Simulation summary

[PET-MAD-S 1.6 (machine-learned potential)] PbSi2Ge3 [No. 20]: volume = 24.4 Å^3/atom
[DFT-PBEsol] bcc Ag, 7.5 GPa: volume = 15.9 Å^3/atom [experiment: Ag (Fm-3m) at ambient pressure: volume 17.05 Å³/atom (293 K, diffraction)]
[r²SCAN+SOC] SrAgIn intermetallic [No. 189]: volume = 27.1 Å^3/atom
[SevenNet-l3i5 (machine-learned potential)] Hf3Co2Cu2 intermetallic [No. 139], 3 GPa: volume = 15.5 Å^3/atom